Simulation summary

| crystal | symmetry | theory | remark | volume [Å³/atom] | measured |
|---|---|---|---|---|---|
| BaAs | P-1 | r2SCAN meta-GGA | - | 33.6 | - |
| SrNiSe2 | Cmcm | DFT (PBEsol) | - | 23.5 | - |
| Ag5Te2Se | C2/c | PET-OMAD-S (machine-learned potential) | - | 25.0 | - |
| BaCaMn4Bi4 | Pm | r2SCAN meta-GGA | not the ground state | 28.1 | - |
| Co2Ni7 | P-31m | EAM (force field) | - | 11.0 | - |
| kesterite Cu2ZnSiS4 | - | DFT (PBEsol) | - | 17.5 | Cu2ZnSiS4 (Pmn21): volume 18.26 Å³/atom (296 K, diffraction) |
| RuFeIr4 | Pmmm | MACE-MPA-0 (machine-learned potential) | - | 14.0 | - |
| Ba2Mn2Al5In | I4/mmm | r2SCAN meta-GGA | - | 22.3 | - |